Formula  Space group  Case  Functional  Volume [Å³/atom]  experiment
Ba2CrSbO6  Fm-3m, cubic  -0.75% (111) biaxial strain  hybrid DFT (HSE06)  12.8  -
cristobalite-type PNO  I212121, orthorhombic  ε_[100] = +1.6%, uniaxial  PET-OMat-S (machine-learned potential)  13.2  -
RbLiGeF6  P312  -  DFT (r2SCAN)  15.4  -
Cu3AlS4  I-42m, tetragonal  ε_[001] = +0.75%, uniaxial  HISS  17.9  -
Y3InC  Pm-3m  -  DFT-LDA  22.3  -
AuGaS2  I-42m, tetragonal  -  DFT (PBEsol)  23.2  -
BaZrSe2  P63/mmc, hexagonal  -  DFT (PBEsol)  25.1  -
CaZn3S2Se2  Amm2, orthorhombic  -  DFT (PBEsol)  22.2  -
Sn3Ge2S10  P-3m1  -1.6% biaxial strain in the (0001) plane  DFT-LDA  20.3  -
ScAlN2  R3m  +2% uniaxial strain along [0001]  DFT (PBEsol)  12.5  -
ordered LiMg0.5Hg0.5F3  R3, rhombohedral  -  PET-MAD-S 1.6 (machine-learned potential)  11.0  -
TiCu2  Cmcm, orthorhombic  -  DFT (r2SCAN)  13.1  -
NaTl3Br4  Cmmm, orthorhombic  -  MS1  35.6  -
zinc-blende HgSe  F-43m  -  MS1  29.5  volume = 28.15 Å³/atom (diffraction)
ordered Mg0.2Cd0.2Hg0.6S  R3m, rhombohedral  -1.5% (10-10) biaxial strain  DFT (r2SCAN)  24.9  -
InAl7N5AsP2  Pm, monoclinic  ε_[010] = +1%, uniaxial  PET-OMAD-S (machine-learned potential)  14.5  -
HfRh2Ni  P4/mmm  -  GAM  14.8  -
GaAl2P2As  P3m1  +1.5% biaxial strain in the (0001) plane  GFN1-xTB (tight binding)  22.4  -
HfSSe  P-3m1, trigonal  -  HSE06+D3(BJ)  22.4  -
PdCuAsO  P4/nmm, tetragonal  -  MS-PBEl  16.7  -
WCuAl  P4/nmm, tetragonal  -  hybrid DFT (HSE06)  14.3  -
Ti4GaSn  P-6m2, hexagonal  -  mBEEF  16.8  -
ordered HgS0.5Se0.5  I-42d, tetragonal  -  DFT-LDA  26.3  -
ScHfN2  R-3m, rhombohedral  -  DFT-LDA  11.0  -